With DFT (LDA), we obtain for Sc3BiSbTe (C2/c, monoclinic) a DOS within ~0.4 eV of EF of 0.433 states/eV per atom and an alloy formation enthalpy from the Immm parent compounds Sc3Sb2Te and Sc3Bi2Te of 0.158 meV per atom. With PET-OMat-S (machine-learned potential), we obtain for ordered Cd0.4Zn0.6Se0.6Te0.2S0.2 (Cm, monoclinic) a formation energy from the elements of -0.6 eV per atom. Calculations on B3N2As (R32, rhombohedral) with rev-vdW-DF2 yield an effective mass of electrons of 0.89 m_0. With DFT-PBEsol, we obtain for Fe3Al2Pb (P-6m2, hexagonal) an elastic tensor component C13 of 52.81 GPa, an elastic tensor component C33 of 256.5 GPa, an elastic tensor component C44 of 57.89 GPa, a largest local magnetic moment (spin contribution) of 1.879 Bohr magnetons, an isotropic Poisson ratio (VRH) of 0.273 and a polycrystalline P-wave velocity of 5.396 km/s. With hybrid DFT (HSE06), we obtain for ordered Ta0.5Nb0.5CuSi2 (P4mm, tetragonal) an average volume per atom of 14 Å³/atom. With r²SCANh, we obtain for MgZrIrIn (F-43m) (+1.5% biaxial strain in the (001) plane) an average volume per atom of 18 Å³/atom. Calculations on Ga6N2P2SbAs (P1, triclinic) with hybrid DFT (HSE06) yield a DOS within ~0.4 eV of EF of 0.026 states/eV per atom. With DFT-PBEsol, we obtain for HfSb2 (P4/nmm, tetragonal) (sheared by +2.25% between the [110] and [001] axes) a lowest ω_opt(Γ) (< 0 if imaginary) of 56.97 cm⁻¹. Measurements on MgZn3Te4 (alloy, F-43m) find a band gap of 2.4 eV (UV-vis-NIR transmittance). With GW (G0W0 from r²SCAN), we obtain for MgZn3Te4 (P-4m2) a calculated Eg (direct) of 2.646 eV. With DFT-PBEsol, we obtain for Ti2GaN (R-3m, rhombohedral) (remark: without LO-TO splitting) a highest optical phonon frequency at Γ of 615 cm⁻¹. With DFT (LDA), we obtain for VRhSb (F-43m, cubic) a magnetic moment of 0.3 μB per atom. With HSE03, we obtain for ZrPtNi4 (F-43m) an average volume per atom of 13 Å³/atom. Calculations on NaLi2BrI2 (I4/mmm, tetragonal) (at p = 3 GPa) with DFT (r2SCAN) yield an εs of 10. Calculations on NaAgMgSiTe4 (I-4, tetragonal) with DFT (r2SCAN) yield an effective mass of electrons of 0.74 m_0. With DFT-PBEsol, we obtain for La3LuO6 (P3m1, trigonal) (+1.2% [0001] uniaxial strain) an εs of 25. With hybrid DFT (HSE06), we obtain for MnFeNiGa (F-43m, cubic) a DOS within ~0.2 eV of EF of 0.860 states/eV per atom and a DOS spin polarization near EF of -70.51 %. Calculations on CaCdF4 (I4_1/amd, tetragonal) (cell parameters taken from CaZnF4) with DFT-PBEsol yield a lowest ω_opt(Γ) (< 0 if imaginary) of 99.45 cm⁻¹, a relative permittivity εr (electronic contribution, averaged over directions) of 2.605, a directionally averaged long-wavelength refractive index of 1.614 and a linear birefringence (e-ray index minus o-ray index) of 0.021. With r²SCAN0, we obtain for ordered In0.25Ga0.25Al0.5P (P-4m2, tetragonal) a calculated energy gap of 3.1 eV. Calculations on TiCo5 (P-62m, hexagonal) with PET-OMat-S (machine-learned potential) yield a bulk elastic modulus of 167 GPa. Calculations on PtNi3Ge2Si2 (Amm2, orthorhombic) with DFT-PBEsol yield a Debye temperature derived from elastic moduli of 361.3 K. With DFT (r2SCAN), we obtain for Ge7C (Cm, monoclinic) (cell parameters taken from Si7C) an average nearest-neighbor distance of 2.152 Å and a mean distance between the Ge site and its first-shell neighbors of 2.269 Å. With RPA@r²SCAN, we obtain for GaSiCN (P3m1, trigonal) a formation energy from the elements of -0.5 eV per atom. With DFT-PBEsol, we obtain for KCa2TaO5 (Immm, orthorhombic) a formation energy from the elements of -2.9 eV per atom. Calculations on RbNaTiO3 (Cmcm) with MACE-MPA-0 (machine-learned potential) yield a formation energy from the elements of -2.6 eV per atom.